Computed values

## Sb2S2Se (space group R-3m), -0.75% biaxial strain in the (0001) plane
HSE06+D3 results
computed electronic band gap: 1.0 eV
experimental value: Sb2S2Se (alloy, Pnma): band gap 1.42 eV (film, optical transmission)

## LaTaN₂Se (space group P4mm)
SCAN+rVV10 results
computed electronic band gap: 0.9 eV

## GaAl2BN4 (space group I-42m), at 3 GPa
GGA-PBEsol results
mean atomic volume: 9 Å3/atom

## Sn₃Ge₂Te₁₀ (space group P3̄m1)
DFT-LDA results
density of states N(E) averaged over approximately E_F ± 0.4 eV: 0.663 states/eV per atom

## LaAlGe (space group P-6m2)
HSE06 hybrid DFT results
remark: without LO-TO splitting
highest phonon wavenumber at q = 0 (without LO–TO splitting): 356 1/cm
experimental value: LaAlGe (body-centred tetragonal, I41md): highest zone-centre phonon 353 cm⁻¹ (single crystal, 300 K, polarised Raman)

## Ba4SSe3 (space group R-3m)
r2SCAN50+SOC results
computed smallest direct gap: 5.252 eV

## HfNbSe₄ (space group P2/m)
HSE06+D3(BJ) results
mean atomic volume: 22 Å3/atom

## SnHfSiGeO₇ (space group P1)
r2SCAN+D3(BJ)-ATM results
ΔE_f: -2.6 eV atom⁻¹

## KNa₂SbO₄ (space group I4̄2m)
RS-DDH results
computed smallest direct gap: 6.213 eV

## V₂ZnN (space group P6₃/mmc)
GGA-PBEsol results
min. optical phonon freq. at Γ (imag. as negative): 88.22 1/cm
ab-plane electron-phonon resistivity at room temperature: 28.13 micro-ohm cm
phonon-limited resistivity along the c axis at room temperature: 29.80 micro-ohm cm
electron-phonon mass enhancement parameter λ: 0.380
electron MFP at room temperature: 4.679 nm

## C54 RuAl₂, +0.75% axial strain in the [010] direction
GW (G₀W₀@HSE06) results
computed smallest direct gap: 1.686 eV

## Mg₂La₃Zn (space group Cmmm)
PET-OMat-S (machine-learned potential) results
remark: without LO-TO splitting
highest phonon wavenumber at q = 0 (without LO–TO splitting): 199 1/cm

## Mn₂CoGa (space group F4̄3m)
SevenNet-l3i5 (machine-learned potential) results
min. optical phonon freq. at Γ (imag. as negative): 18.64 1/cm

## BaGaSi (space group Pmmm)
optPBE-vdW results
mean atomic volume: 27 Å3/atom

## AuAg₄ (space group I4/m), at a pressure of 5 GPa
DFT-LDA results
density of states N(E) averaged over approximately E_F ± 0.2 eV: 0.261 states/eV per atom

## K₂TaNbO₆ (space group Imm2)
PET-OMAD-S (machine-learned potential) results
mean atomic volume: 13 Å3/atom